## rock-salt CaSe
PET-OMat-S (machine-learned potential) results
average lattice thermal conductivity at 300 K: 13.06 W m⁻¹ K⁻¹
average lattice thermal conductivity of the isotopically pure crystal at 300 K: 14.18 W m⁻¹ K⁻¹

## NaLi₂Bi intermetallic (Fm3̄m), cell parameters taken from NaLi₂Sb
r2SCAN results
electron effective mass m*: 0.27 m_e

## rock-salt RbI, P = 4 GPa
HSE06 results
computed band-gap energy: 5.5 eV
measured: RbI (rocksalt, Fm-3m) at ambient pressure: band gap 6.1 eV

## cadmium telluride CdTe, (110) biaxial strain, ε = -1%
AM05+SOC results
hole effective mass (harmonic mean over directions): 0.095 m_e
strain energy: 1.456 meV per atom
average of the two in-plane principal stresses (tension taken as positive): -0.650 GPa
measured: unstrained CdTe (F-43m): hole mass 0.72 mₑ (of the heavy hole)

## wurtzite ZnS, P = 5 GPa
PBEsol results
hole effective mass (harmonic mean over directions): 0.449 m_e
G_VRH: 32.63 GPa
isotropic Young's modulus in the Voigt–Reuss–Hill (VRH) scheme: 88.26 GPa
C11: 145.3 GPa
C12: 81.81 GPa
measured: ZnS (P63mc) at ambient pressure: hole mass 1.4 m_e (along c, top), shear modulus 33.3 GPa (single crystal), Young's modulus 87.3 GPa (single crystal), C11 122 GPa (single crystal, ultrasonic), C12 66.3 GPa

## InAlPAs (Pmm2)
PBEsol on HSE06 bands with spin–orbit coupling results
μ_n (directional avg., T = 300 K): 373.1 cm²/(V s)
μ_n (∥ strain plane, avg., 300 K): 308.8 cm²/(V s)
out-of-plane component of the electron mobility μ_n under in-plane strain (300 K): 501.9 cm²/(V s)
direction-averaged hole drift mobility at 300 K: 278.9 cm²/(V s)
⟨μ_h⟩ in the strained plane (300 K): 318.8 cm²/(V s)
300 K hole mobility in the direction normal to the strained plane: 199.3 cm²/(V s)

## cubic Laves phase Pt₂La
PBEsol results
volume per atom: 19 Å³/atom
measured: volume 19.63 Å³/atom (diffraction)

## ordered Sn₀.₅Ge₀.₂₅Si₀.₂₅ (P4̄m2)
RPBE results
incompressibility: 46 GPa

## Ti₄CN₃ (Pm3̄m)
PBEsol results
remark: without LO-TO splitting
highest-frequency Γ mode without LO–TO splitting: 625 cm⁻¹

## B2 CdAg
PBE results
density of states within about 0.2 eV of the Fermi energy: 0.257 states/eV per atom
average band velocity magnitude at E_F: 15.49 10⁵ m/s
G_VRH: 16.06 GPa
isotropic Young's modulus in the Voigt–Reuss–Hill (VRH) scheme: 44.98 GPa
C11: 77.56 GPa
C12: 74.29 GPa

## hafnium niobium boride Hf₃NbB₈ (P6/mmm)
RPBE results
density of states within about 0.4 eV of the Fermi energy: 0.172 states/eV per atom

## fluorite-type CoSi₂ (Fm3̄m)
r2SCAN results
remark: without LO-TO splitting
highest-frequency Γ mode without LO–TO splitting: 348 cm⁻¹

## niobium molybdenum germanide NbMoGe₄ (P4/mmm)
PET-OMat-S (machine-learned potential) results
volume per atom: 16 Å³/atom

## Ga₂BP₃ (P3m1)
PBE results
aggregate shear-wave velocity V_S: 3.974 km s⁻¹
Debye temperature from elastic wave velocities: 499.8 K

## CuAu-ordered GaAlN2 (P-4m2), +1.6% biaxial strain in the (001) plane
LDA results
hole effective mass (harmonic mean over directions): 0.555 m_e
strain energy: 4.326 meV per atom
average of the two in-plane principal stresses (tension taken as positive): 4.158 GPa

## platinum silicide Pt₂Si (I4/mmm), (001) biaxial strain, ε = +1%
PBEsol results
density of states within about 0.2 eV of the Fermi energy: 0.287 states/eV per atom
average band velocity magnitude at E_F: 9.163 10⁵ m/s
direction-averaged ω_p: 6.999 eV
free-carrier plasma energy in the ab plane: 5.969 eV
intraband plasma energy for polarisation parallel to the c axis: 8.701 eV
product of resistivity and electron mean free path, averaged over directions: 10.85 10⁻¹⁶ Ω m²